We ran HSE06 on ScGa2N3 (#156) and found that its calculated band-gap energy is 3.22 eV.

We ran PBEsol on Ta3AlC2 MAX phase (+3.6% biaxial strain parallel to (0001)) and found that its calculated band-gap energy is 0.00 eV.

We ran PBE0 on wurtzite magnesium oxide (#186) and found that its calculated band-gap energy is 5.82 eV. Experiment gives MgO (rock salt, Fm-3m) a band gap of 7.7 eV.

When Mn6AuGaC2 (#123) is calculated with r2SCAN, the calculated band-gap energy is 0.00 eV.

We ran PBE on InGaAl2N4 (#82) and found that its calculated band-gap energy is 2.10 eV.

When Cd4PTe2Br (#25) (uniaxial [100] strain of +2.4%, laterally clamped) is calculated with GLLB-SC, the calculated band-gap energy is 0.99 eV.

We ran PBEsol on La2Sb (#139) (-0.8% biaxial strain parallel to (001)) and found that its calculated band-gap energy is 0.00 eV. When unstrained La2Sb (I4/mmm) is measured, the band gap is 0 eV (a metal, no gap).

We ran r2SCAN on half-Heusler ErAuSn and found that its calculated band-gap energy is 0.00 eV.

We ran HSE06@PBE on PbSrZr2O6 (#123) and found that its calculated band-gap energy is 4.45 eV.

We ran SCAN on GaAl2P3 (#156) and found that its calculated band-gap energy is 1.92 eV.

When Ba2ZrTiO6 (#123) is calculated with PBE+U, the calculated band-gap energy is 2.47 eV. In the lab, Ba2ZrTiO6 (alloy, Pm-3m) shows a band gap of 3.3 eV (diffuse reflectance).

We ran HSE06@PBE on Mg3Cd3SeTe5 (P3m1) and found that its calculated band-gap energy is 1.85 eV.

When cubic perovskite GeTiO3 is calculated with GW (G0W0 from PBE) (remark: doubtful: the step to a band edge, which was taken from another method's bands, may not hold here), the calculated band-gap energy is 2.98 eV.

We ran HSE06 on Nb4TiCN4 (#160) (same cell size and shape as Nb4CrCN4) and found that its calculated band-gap energy is 0.00 eV.

We ran TPSS on HfNbTi2Si4 (#25) (under 3 GPa) and found that its calculated band-gap energy is 0.00 eV.

When CsRbGe2Br6 (#6) is calculated with PBE0, the calculated band-gap energy is 4.69 eV.